Calculated properties

[DFT (r2SCAN)] Ba₂SrHf₃O₉ (P-3m1, trigonal): calculated smallest direct gap = 4.438 eV
[r2SCAN+D3(BJ)-ATM] Sr3Ca3SnS8 (R-3m), +3% uniaxial strain along [11-20]: energy relative to the unstrained cell = 5.196 meV/atom, uniaxial stress, positive in tension = 2.125 GPa
[DFT (r2SCAN)] Heusler Rh₂CuSn (Fm-3m, cubic): volume = 14.6 Å³ per atom [measured: volume = 14.51 Å³/atom (diffraction)]
[DFT (PBEsol)] VZrTa₂Ge₂ (I4mm, tetragonal): lowest optical phonon at the zone centre (negative if imaginary) = 100.4 cm⁻¹
[hybrid DFT (HSE06)] NiPtH₆ (R-3, rhombohedral): lowest optical phonon at the zone centre (negative if imaginary) = 187.4 cm⁻¹
[BEEF-vdW] B2 RhIn, -3% (001) biaxial strain (remark: doubtful): energy relative to the unstrained cell = -1.946 meV/atom
[DFT (PBEsol)] ZnNiP (I4/mmm, tetragonal): resistivity times mean free path, ρλ (in the basal plane) = 13.14 10⁻¹⁶ Ω m², resistivity times mean free path, ρλ (along c) = 34.53 10⁻¹⁶ Ω m², Poisson's ratio (Hill average) = 0.313, longitudinal speed of sound in a polycrystal = 5.819 km/s, transverse speed of sound in a polycrystal = 3.034 km/s, elastic Debye temperature = 431.8 K
[MACE-MPA-0 (machine-learned potential)] LuIr₂Al₃ (P6/mmm, hexagonal): lowest optical phonon at the zone centre (negative if imaginary) = 24.78 cm⁻¹